DFT results

CuNb2 (space group P63/mmc) by PET-OMat-S (machine-learned potential) → average volume per atom 16.3 Å3/atom
InSeSn (space group R-3m) by optB88-vdW → average volume per atom 32.8 Å3/atom
NiPdRh4Zn6 (space group I4/mmm) by PBEsol → average volume per atom 13.0 Å3/atom
Sc4RuCo (space group I422), at 4 GPa by rev-vdW-DF2 → average volume per atom 18.1 Å3/atom
In5PdY3 (space group P-62m) by r2SCAN+SOC → average volume per atom 24.0 Å3/atom
AlGa2InN2P2 (space group P2), +2% [010] uniaxial strain by PET-MAD-S 1.6 (machine-learned potential) → average volume per atom 16.5 Å3/atom
Al3PtTa2 (space group R-3m) by r2SCAN → average volume per atom 15.4 Å3/atom
RhYZn4 (space group F-43m) by MACE-MPA-0 (machine-learned potential) → average volume per atom 15.5 Å3/atom
MoN4WZn2 (space group P-6m2) by SCAN+rVV10 → average volume per atom 9.7 Å3/atom
Mg2Ge (space group Pnma), -1.6% biaxial strain in the (001) plane by CHGNet 0.3.0 (machine-learned potential) → average volume per atom 20.3 Å3/atom
CrCl3 (space group Pm-3m) by r2SCAN-L → average volume per atom 20.0 Å3/atom [experiment: CrCl3 (P3212): volume = 22.60 Å³/atom (diffraction)]
Bi5O12V2 (space group C2/m), spins antiparallel between neighbouring (110) planes by r2SCAN → average volume per atom 14.2 Å3/atom
Cr2PdTe6 (space group P-31m), pressure: 8 GPa by PET-OMat-S (machine-learned potential) → average volume per atom 22.6 Å3/atom
LiAlSe2 (lithium aluminum diselenide) (space group I-42d) by MACE-MPA-0 (machine-learned potential) → average volume per atom 23.7 Å3/atom
As2CdFr2Zn (space group P-6m2) by r2SCAN+D4+SOC → average volume per atom 33.7 Å3/atom
Fe3NiTa2 (space group R-3m), parallel spins by PBEsol → average volume per atom 12.5 Å3/atom